Crystal & Symmetry & System & Functional & Remark & Result & experimental value \\
\hline
TaNbW2O8 & Cmmm & - & LDA & - & formation enthalpy -2.6 eV/atom & - \\
CrTaSe$_4$ (chromium tantalum selenide) & Pmn2$_1$ & sheet, 1 layer & PET-OMat-S (machine-learned potential) & doubtful: it includes the strain energy of another functional's geometry & formation enthalpy -0.7 eV/atom & - \\
TiSnS2Se2 & P3m1 & - & PBE+D3(BJ) & - & formation enthalpy -0.8 eV/atom & - \\
beta-MoB & Cmcm & neutral B vacancy, 28-atom cell & PBEsol & - & N(E) within ~0.4 eV of E$_F$ 0.429 states/eV per atom & - \\
B$_2$NAs & Cm & - & PBE & - & shortest nearest-neighbor distance 1.522 angstrom & - \\
Ge11Si & P3m1 & neutral Ge vacancy (site 6 of 11), 48-atom cell, Si-rich & PET-OMat-S (machine-learned potential) & - & energy of formation 3.1 eV & - \\
TiNb$_3$C$_2$N$_2$(11-20) surface & P-6m2 & 7.6 Å film & PBE & - & surface energy γ 2.9 J m-2 & - \\
alpha-tungsten disilicide & - & chromium-for-tungsten substitution (Cr$_{W}$), under -1.2% of biaxial strain in the (001) plane, 1 in 9 & PBEsol & - & N(E) within ~0.4 eV of E$_F$ 0.146 states/eV per atom & - \\
L12 LaTl3 & Pm-3m & - & PBE & - & calculated band-gap energy 0.0 eV & band gap 0 eV (AuCu3 type, a metal, no gap) \\
orthorhombic germanium monosulfide & Pnma & sheet, 1 layer & HSE06@PBE & - & calculated minimum direct energy gap 2.462 eV & bulk GeS (Pnma): smallest direct gap 1.7 eV (single crystal, 20 K, photoreflectance) \\
intermetallic Cu$_2$Zn(100) surface & C2/m & 3.9 Å film & LDA & - & N(E) within ~0.2 eV of E$_F$ 0.326 states/eV per atom & - \\
anti-CdCl2-type diyttrium carbide(11-20) surface & - & 3.6 Å film & r²SCAN & - & calculated band-gap energy 0.0 eV & bulk Y2C (R-3m): band gap 0 eV (metallic, no gap) \\
CsLuS$_2$ (cesium lutetium sulfide) & R-3m & (11-20) slab, 6.0 Å film & PBE & - & VBM depth below vacuum 3.8 eV & - \\
iridarsenite (IrAs2) & P21/c & (010) surface, 12.2 Å film & PBE & - & VBM depth below vacuum 4.9 eV & - \\
wurtzite SiGe & P63mc & (11-20) surface, 7.9 Å film, hydrogen-capped & rev-vdW-DF2 & - & electron affinity χ 3.2 eV & - \\
CsI$_3$ (cesium triiodide) & Pnma & (001) slab, 15.7 Å film & PBE+D3(BJ) & - & electron affinity χ 4.1 eV & - \\